Computed values

| Crystal | Space group | Theory | Remark | Energy of formation [eV/atom] | experiment |
|---|---|---|---|---|---|
| rhombohedral Sn₃PO₄F₃ | R3 | WC | - | -2.0 | - |
| tetragonal Zr₂ZnGe | P4/mmm | DFT (r2SCAN) | - | -0.4 | - |
| orthorhombic WRu₃N₄ | Pmm2 | optB88-vdW | doubtful: it includes the strain energy of another functional's geometry | 0.2 | - |
| tetragonal Ca₂Li₂SeTeF₂ | P4mm | r2SCAN+rVV10 | - | -2.6 | - |
| orthorhombic CaMg₂CdO₄ | Cmmm | DFT-PBEsol | - | -2.3 | - |
| LiTaRuGe | F-43m | DFT (r2SCAN) | - | -0.5 | - |
| tetragonal Mg₂PbGeAs₄ | I4̄ | r2SCAN+D3(BJ) | - | -0.3 | - |
| orthorhombic Y₂Mn₄SnSi₃ | Amm2 | MS-B86bl | - | -0.5 | - |
| rhombohedral PdAlO₂ | R3̄m | hybrid DFT (HSE06) | - | -2.1 | - |
| SnGe3Se2Te2 | R3m | rVV10 | - | -0.2 | - |
| trigonal Hg₂Be₄S₃Se₃ | P3m1 | PBEsol+D3(BJ) | doubtful: it includes the strain energy of another functional's geometry | -0.6 | - |
| Mn2C | I4/mcm | rSCAN | doubtful: it includes the strain energy of another functional's geometry | 0.3 | - |
| Li2SrSiO4 | I-42m | RPA@r2SCAN | - | -2.9 | - |
| monoclinic scandium orthovanadate | P2/c | DFT-PBEsol | - | -2.9 | - |
| tetragonal CaAl₃Au₄ | P4/mmm | BEEF-vdW | - | -0.4 | - |
| cubic MgCdAl₄O₈ | F4̄3m | vdW-DF2 | - | -3.0 | - |
| tetragonal indium orthophosphate | I4₁/amd | hybrid DFT (HSE06) | - | -2.1 | - |
| rhombohedral Ba₂In₃Ge | R3̄m | DFT-PBEsol | - | -0.5 | - |
| monoclinic BeCu₂GeSe₃S | Cm | SOGGA | - | -0.4 | - |
| tetragonal Al₂Pt | I4/mcm | DFT (r2SCAN) | - | -0.7 | Al2Pt (Fm-3m): formation enthalpy -252 kJ/mol (quoted from the de Boer and Pretorius compilations) |
| tetragonal NiZn₂Si | I4/mmm | r2SCAN+rVV10 | - | 0.0 | - |
| Zn5S4Se | R3m | DFT-PBEsol | - | -0.8 | - |
| Na3TaSe4 | I-42m | MACE-MPA-0 (machine-learned potential) | - | -1.0 | - |
| trigonal ZrSSe | P3̄m1 | DFT (r2SCAN) | doubtful: it includes the strain energy of another functional's geometry | -1.7 | - |
| cubic Ba₂SrNa | F4̄3m | rMS-RPBEl | - | 0.1 | - |
| Ba3GeO | Pm-3m | DFT-PBEsol | - | -1.4 | - |
| monoclinic Sr₂Sb₂O₅ | C2/m | DFT (LDA) | doubtful: it relaxed to a cell whose proportions differ from the given one's by over 8% | -2.3 | - |
| BeMg4S4Te | R3m | hybrid DFT (HSE06) | - | -1.3 | - |
| trigonal InGa₂AlP₄ | P3m1 | hybrid DFT (HSE06) | - | -0.5 | - |
| rhombohedral ordered MgSe₀.₂₅Te₀.₇₅ | R3m | MACE-MPA-0 (machine-learned potential) | - | -1.0 | - |
| CoP2O6 | P-31m | r2SCAN+rVV10 | not the ground state | -2.0 | - |
| Sr2LuBiO6 | C2/m | DFT (r2SCAN) | - | -2.7 | - |